First-principles data

1. LaO7ScSi2 in C2: MACE-MPA-0 (machine-learned potential) volume 13 Å³ per atom
2. CoFe2Pd in P4/mmm, -3.6% (001) biaxial strain: PET-OMat-S (machine-learned potential) volume 12 Å³ per atom
3. MoNi in P-6m2: PET-OMat-S (machine-learned potential) volume 13 Å³ per atom
4. Ba2BiO6Ta in I4/m, uniaxial strain ε = +2.4% along [001]: PET-OMAD-S (machine-learned potential) volume 16 Å³ per atom
5. AlCo2Ti in P4/mmm, uniaxial strain ε = -1.6% along [001]: SevenNet-0 (machine-learned potential) volume 12 Å³ per atom
6. fluorite-type magnesium fluoride, at a pressure of 16 GPa: PBE+D4 volume 9 Å³ per atom [experiment: MgF2 (P42/mnm) at ambient pressure: volume = 10.73 Å³/atom (diffraction)]
7. stishovite (SiO2) in P42/mnm, at 8 GPa: BLYP+D3 volume 8 Å³ per atom [experiment: SiO2 (P42/mnm) at ambient pressure: volume = 7.77 Å³/atom (300 K, diffraction)]
8. TiVZn6 in P4/mmm: PET-MAD-S 1.6 (machine-learned potential) volume 14 Å³ per atom
9. HfPdSi in Pnma: GGA-PBEsol volume 16 Å³ per atom [experiment: volume = 16.05 Å³/atom (diffraction)]
10. Ir2O6PbSr in Pmn21: r2SCAN meta-GGA volume 12 Å³ per atom
11. cubic perovskite cesium lead bromide, uniaxial strain ε = +1.2% along [110]: CHGNet 0.3.0 (machine-learned potential) volume 44 Å³ per atom [experiment: unstrained CsPbBr3 (Pm-3m): volume = 40.45 Å³/atom (diffraction)]
12. Co5PdNi4 in P3m1, -2.25% biaxial strain in the (0001) plane: GGA-PBEsol volume 11 Å³ per atom